DFT results

crystal	space group	system	method	remark	result	experiment
In₇As₃Sb₄	C2/m, monoclinic	point defect Si(In) (next to 1 As and 5 Sb), 1 in 21	DFT-PBEsol	-	ΔE_sub 0.47 eV	-
SrGaP	Pnma, orthorhombic	point defect As(P), 1 in 8	AM05	doubtful: it includes the strain energy of another functional's geometry	ΔE_sub 0.04 eV	-
A15 Ti₃Ir	Pm3̄n, cubic	-	DFT-HSE06	-	density of states N(E) averaged over approximately EF ± 0.4 eV 0.880 states/eV per atom	-
ZrTaSn₂S₈	P2/m, monoclinic	point defect Sb(Sn) (site 2 of 2), 1 in 4	rVV10	-	density of states N(E) averaged over approximately EF ± 0.4 eV 0.348 states/eV per atom	-
MoMnFeGa	F4̄3m, cubic	-	DFT-r2SCAN	-	density of states N(E) averaged over approximately EF ± 0.2 eV 0.186 states/eV per atom; Fermi velocity averaged over the Fermi surface 2.982 10⁵ m/s; isotropic shear modulus μ (Hill approximation) 129.2 GPa; Hill-averaged Young's modulus 331.4 GPa; C11 406.4 GPa; C12 178.2 GPa	-
As3PTe6	Cm	-	r²SCAN+D3(BJ)	-	volume per atom 27.9 Å^3/atom	-
Au₄Ga₃Sn₃	P3m1, trigonal	neutral point defect Va(Sn) (site 3 of 3), 40-atom cell	DFT-r2SCAN	-	mean outward relaxation of the nearest neighbours around the defect 0.025 Å; largest displacement of a host atom 0.217 Å	-
CaYPt₂(110) surface	P4/mmm, tetragonal	12.2 Å film	r²SCAN+SOC	-	vacuum work function 3.15 eV	-
NpCl₄(110) surface	I4₁/amd, tetragonal	11.6 Å film	DFT-PBEsol	doubtful	vacuum work function 6.31 eV	-
ZrNi5As	P4/mmm	-	MS0	-	density of states N(E) averaged over approximately EF ± 0.4 eV 0.429 states/eV per atom	-
KAuSe₂	P4/mbm, tetragonal	neutral point defect Va(Au), 32-atom cell	DFT-HSE06	-	calculated widest DOS gap near the Fermi level EF 0.957 eV; calculated energy gap between occupied and unoccupied states 0.000 eV	-
stibnite Sb2S3	Pnma	Re substituting for Sb (5-fold site), 1 in 16	DFT-HSE06	-	calculated widest DOS gap near the Fermi level EF 0.807 eV; calculated energy gap between occupied and unoccupied states 0.807 eV; M_tot per cell 2 Bohr magnetons; highest spin magnetic moment among all atomic sites 1.208 Bohr magnetons	undoped Sb2S3 (Pnma): band gap = 1.62 eV
NiAg₂Cu₄(100) surface	I4mm, tetragonal	6.9 Å film	DFT-r2SCAN	-	mean nearest-neighbor separation 2.484 Å; height difference between the highest and lowest nuclei in the film 6.056 Å; minimum distance between any two atoms 2.382 Å	-
Al5InGa2Te2Se6	Pm	-	PET-MAD-S 1.6+D3(BJ) (machine-learned potential)	-	bulk modulus B 31 GPa	-
σ-Ni₂P₂O₇	-	-	r²SCAN+rVV10	not the ground state	volume per atom 10.2 Å^3/atom	volume = 10.42 Å³/atom (diffraction)
LiMgPdSn-type TiFeCoSn(110) surface	-	8.5 Å film	DFT-r2SCAN	doubtful	mean nearest-neighbor separation 2.553 Å; height difference between the highest and lowest nuclei in the film 6.871 Å; minimum distance between any two atoms 2.418 Å	-
Ti₂Se₃(010) surface	P2₁/m, monoclinic	7.0 Å film	DFT (LDA)	doubtful: it includes the strain energy of another functional's geometry	E_surf 0.97 J m⁻²	-
FrNa2LiCu2P2	C2/m	-	PET-MAD-S 1.6 (machine-learned potential)	-	formation enthalpy -0.45 eV atom⁻¹	-
Zn₆S₃Se₂Te	Cm, monoclinic	neutral point defect Te(Se) (site 1 of 2), 36-atom cell, from the pure elements	r²SCAN+D3(BJ)-ATM	-	defect formation energy 0.86 eV	-
HfZrAl4	F-43m	Sc substituting for Zr, 1 in 4	DFT (LDA)	-	density of states N(E) averaged over approximately EF ± 0.4 eV 0.396 states/eV per atom	-
La₂GaAlSi₄	Amm2, orthorhombic	-	PET-MAD-S 1.6 (machine-learned potential)	-	formation enthalpy -0.48 eV atom⁻¹	-
Sr₅Ca₂(110) surface	C2/m, monoclinic	10.6 Å film	r²SCAN+D4	-	E_surf 0.51 J m⁻²	-
ZrCo₂P₂	P3̄m1, trigonal	-	DFT-HSE06	-	calculated band gap 0.00 eV	-
Au₈Ag₃Al₂	Cmmm, orthorhombic	point defect Sn(Al), 1 in 4	DFT-PBEsol	-	density of states N(E) averaged over approximately EF ± 0.4 eV 0.324 states/eV per atom	-
BeCdO2	I-42d	N substituting for O, 3.12% N	PBE0	-	calculated widest DOS gap near the Fermi level EF 2.838 eV; calculated energy gap between occupied and unoccupied states 2.838 eV; M_tot per cell 1 Bohr magnetons; highest spin magnetic moment among all atomic sites 0.556 Bohr magnetons	-
ZrCo3Si2	C2/m	neutral H interstitial, 36-atom cell, from the pure elements	PET-OMat-S (machine-learned potential)	-	defect formation energy -0.02 eV	-
CoPt₂(110) surface	I4/mmm, tetragonal	5.7 Å film	GAM	-	magnetic moment per atom 1.00 μB/atom	-
Ca₃Mg₄Sc	P4/mmm, tetragonal	-	DFT-PBEsol	-	formation enthalpy -0.06 eV atom⁻¹	-
Na4RuH6	R-3c	Mn substituting for Ru, 1 in 4	DFT-PBEsol	-	calculated energy gap between occupied and unoccupied states 0.000 eV	-
ZrNbMn₂	Fm3̄m, cubic	-	SevenNet-l3i5 (machine-learned potential)	-	formation enthalpy -0.05 eV atom⁻¹	-
Ti₅Ta(101̄0) surface	P6̄2m, hexagonal	17.4 Å film	r²SCAN-L	-	density of states N(E) averaged over approximately EF ± 0.2 eV 1.354 states/eV per atom	-
ordered Ge₀.₂Si₀.₈	I4₁/amd, tetragonal	-	LAK	-	calculated band gap 1.04 eV	Ge0.2Si0.8 (alloy, amorphous): optical gap = 1.62 eV (film, hydrogenated (a-Si1-xGex:H), glow discharge)